Computed values

| crystal | space group | case | functional | remark | result | lab value |
|---|---|---|---|---|---|---|
| CrVN2 | P-6m2, No. 187 | - | r²SCAN | - | cell volume per atom 8.4 Å^3/atom | - |
| MgSb2 | Immm, No. 71 | (114) facet | r²SCAN+rVV10 | - | surface formation energy 0.51 J/m² | - |
| Cu16Zn8ThGe7S32 | P-42m, No. 111 | - | B3LYP | - | enthalpy of formation -0.66 eV per atom | - |
| AgHg2AlTe4 | I-42m, No. 121 | - | HSE06 with spin-orbit coupling | - | HSE06 direct–fundamental gap difference including SOC 0.00 eV; HSE06 band gap reduction due to spin-orbit coupling 0.27 eV | - |
| Zr2GeO6 | C2/c, No. 15 | (011) facet | r²SCAN | - | surface formation energy 1.33 J/m² | - |
| Na5Sr5Sm6SbS15 | I-4m2 | - | HSE06 | 4f levels left out | computed energy gap 2.11 eV | - |
| TaMoC2 | P63/mmc, No. 194 | - | r²SCAN | - | enthalpy of formation -0.20 eV per atom | - |
| Be3BN3 | R3m, No. 160 | H in an interstitial position (H_i) | r²SCAN | - | net cell magnetic moment change ΔM for one added H atom 1 Bohr magnetons | - |
| LiY7Si8 | Pmmn | - | r²SCAN | - | crystallographic density D_x 4.14 g/cm3; ΔE vs. competing phases 29 meV per atom; cohesive energy 5.04 eV per atom; DOS at the Fermi level 0.45 per eV per atom | - |
| Hg (quicksilver) | P6/mmm, No. 191 | - | r²SCAN | - | cell volume per atom 26.4 Å^3/atom | Hg (P21/c): volume = 45.13 Å³/atom (diffraction) |
| Mg5Cd3Hf4O16 | C2, No. 5 | gap: HSE06, wavelength: 589, thickness: 500 | r²SCAN+rVV10 with independent particles and HSE06's gap, at long wavelengths | - | independent-particle refractive index in the long-wavelength limit 1.89; zero-frequency birefringence at the independent-particle level 0.008 | - |
| PdGa5Al3O14 | P1, No. 1 | - | r²SCAN | - | net magnetic moment μ 0.00 μB per atom | - |